r²SCAN predicts that the (100) surface of Ni3RhAs4Se4 (space group P1) has an E$_{surf}$ of 0.46 J m⁻².
r²SCAN predicts that the (101) facet of monoclinic AuO$_{28}$Ta$_{3}$Y$_{12}$ (space group P2) has an E$_{surf}$ of 1.05 J m⁻².
r²SCAN gives monoclinic Y$_{2}$WO$_{6}$ (yttrium oxytungstate) (space group C2/c) a net spin moment of 0.00 Bohr magnetons per atom.
HSE gives rhombohedral Ca$_{4}$O$_{6}$Pt (space group R$\bar{3}$c) a computed band gap of 4.20 eV.
DD-RSH-CAM with spin-orbit coupling predicts that HgGeSiO5 (space group C2/c) has a computed band gap of 4.75 eV.
r²SCAN gives hexagonal ordered Hf$_{2.25}$Ti$_{2.75}$Si$_{3}$ (space group P$\bar{6}$2m) a ρ$_{calc}$ of 7.74 g cm⁻³, a decomposition energy ΔE$_{d}$ (compound minus competing phases) of 7 meV atom⁻¹, a cohesive energy of 5.99 eV per atom and a total density of states (TDOS) at E$_{F}$ of 0.42 per eV per atom.
r²SCAN gives hexagonal Hf$_{2}$N$_{3}$Na (space group P6$_{3}$/mmc) a ρ$_{calc}$ of 9.24 g cm⁻³, a decomposition energy ΔE$_{d}$ (compound minus competing phases) of 8 meV atom⁻¹ and a cohesive energy of 6.35 eV per atom.
r2SCAN+rVV10 predicts that monoclinic BiNaPb$_{2}$Se$_{4}$ (space group C2/m) has a volume per atom of 27.8 Å³ per atom.
r2SCAN+rVV10 gives the (111) facet of monoclinic AuRuTe$_{4}$ (space group P2/m) an E$_{surf}$ of 0.63 J m⁻².
r2SCAN+rVV10 predicts that cubic CaMg$_{26}$O$_{27}$ (space group Fm$\bar{3}$m) has a compression modulus of 167 GPa.
r²SCAN predicts that the (001) surface of BaCaScGaSnO3 (space group P4/nmm) has a workfunction of 1.48 eV.
r²SCAN gives the (310) facet of tetragonal Al$_{3}$MgN$_{5}$Sn (space group I$\bar{4}$) (remark: may be polar) an E$_{surf}$ of 2.21 J m⁻².
r²SCAN gives Li3Mn5Pt4Sn4 (space group P-43m) a volume per atom of 16.1 Å³ per atom.
r²SCAN predicts that ErNiAl (space group P-62m) (remark: 4f moments left out) has a net spin moment of 0.00 Bohr magnetons per atom. In experiments on ErNiAl (P-62m), the saturation moment per atom is 2.47 μB (Fe2P type, extrapolated from fields up to 20 kOe).
r2SCAN+rVV10 gives orthorhombic NiPSe (space group Pbcn) a ρ$_{calc}$ of 5.46 g cm⁻³, a decomposition energy ΔE$_{d}$ (compound minus competing phases) of 46 meV atom⁻¹ and a cohesive energy of 4.07 eV per atom.
r²SCAN predicts that monoclinic La$_{2}$O$_{6}$W (space group C2/c) has a volume per atom of 15.0 Å³ per atom. In experiments on La2O6W (Pmn21), the volume is 15.04 Å³/atom (298 K, diffraction).
r²SCAN predicts that a neutral missing Mn atom in orthorhombic MnTe$_{3}$Zn$_{2}$ (space group Cmc2$_{1}$) has a total magnetic moment difference (cell with one vacancy minus perfect cell) of 3.44 Bohr magnetons.
r²SCAN gives Cu at infinite dilution in trigonal Al$_{4}$C$_{14}$Nb$_{4}$Si$_{7}$ (space group P3m1) a solution energy of Cu of 2.05 eV and a dissolution energy of copper at saturation of 2.21 eV.
r²SCAN gives trigonal AlGe$_{2}$Rh$_{2}$ (space group P$\bar{3}$m1) a shear modulus G of 52.6 GPa and an elastic modulus of 142 GPa.
r²SCAN predicts that the (112) surface of Au4Al3 (space group I4/mmm) has an E$_{surf}$ of 0.66 J m⁻².
the study of doping limits (r2SCAN+rVV10, against HSE06's band edges) predicts that orthorhombic AgF$_{3}$Mg (space group Pnma) has an n-type doping limit below the CBM of 1.69 eV.
r2SCAN+rVV10 predicts that monoclinic ordered Cd$_{1.5}$Zn$_{3.5}$Cl$_{8}$ (space group P2$_{1}$/m) has a compression modulus of 20 GPa.
r²SCAN gives IrCu2Zn (space group P21/m) (no spin) a heat of formation of -0.07 eV per atom.
r²SCAN gives the (001) facet of tetragonal yttrium digermanate an ionization potential (IP) of 5.95 eV.